DFT results

alpha-K2Hg3Sn2S8, on the r2SCAN+rVV10 structure / B3LYP / calculated smallest direct gap 3.17 eV
thallium bismuth telluride (#166) / r2SCANh / calculated smallest direct gap 0.97 eV
tetragonal thallium indium ditelluride / HSE06 / calculated smallest direct gap 1.21 eV
FeSi2 (Cmce) / HSEsol / calculated smallest direct gap 1.75 eV [measured: smallest direct gap 0.89 eV (beta-FeSi2, single crystal, 80 K, photoconductivity)]
galenobismutite (PbBi2S4) / rev-vdW-DF2 / calculated smallest direct gap 1.11 eV
InPS4 (#82) / PBE / calculated smallest direct gap 2.44 eV [measured: band gap 3.44 eV]
alunite (KAl3(SO4)2(OH)6) / vdW-DF3-opt2 / calculated smallest direct gap 6.10 eV
barium azide (#11) / PBE0 / calculated smallest direct gap 5.87 eV
titanium trisulfide (#11) / revPBE+D3 / calculated smallest direct gap 0.29 eV [measured: band gap 1.3 eV]
RbInS2 (#15), on the r2SCAN+rVV10 structure / HISS / calculated smallest direct gap 3.77 eV
K2Sn2S5 (C2/c) / B3LYP / calculated smallest direct gap 2.71 eV
Nowotny–Juza lithium zinc phosphide / HSE06+D3 / calculated smallest direct gap 2.87 eV
Pb3(B3O7)(NO3) (#62), on the r2SCAN structure / r2SCAN0 / calculated smallest direct gap 5.52 eV
Pb3Bi(PO4)3 (Cc) / HSEsol / calculated smallest direct gap 5.11 eV
triclinic thallium antimony sulfide, on the r2SCAN+rVV10 structure / QSGW / calculated smallest direct gap 2.45 eV [measured: smallest direct gap 1.69 eV (300 K, reflectivity)]
rock-salt LaN (Fm-3m) / BEEF-vdW / calculated smallest direct gap 0.11 eV
Pb3BiV3O12 (#9) / r2SCAN0 / calculated smallest direct gap 4.93 eV
lanthanum oxysulfate (#15) / r2SCANh / calculated smallest direct gap 6.62 eV [measured: band gap 5.3 eV (monoclinic)]
demicheleite-(Cl) (BiSCl) (Pnma), on the r2SCAN+rVV10 structure / LC-ωPBE / calculated smallest direct gap 7.15 eV [measured: band gap 1.89 eV (SbSI type)]
strontium thiogallate (#70) / B3LYP / calculated smallest direct gap 4.28 eV
neodymium zirconate (#227) / HSEsol (remark: 4f levels left out) / calculated smallest direct gap 5.13 eV
silver phosphate (#218), on the r2SCAN structure / HSE06 / calculated smallest direct gap 1.91 eV
α-boron suboxide / BEEF-vdW / calculated smallest direct gap 1.95 eV
columbite manganese niobate / HSE06 / calculated smallest direct gap 3.88 eV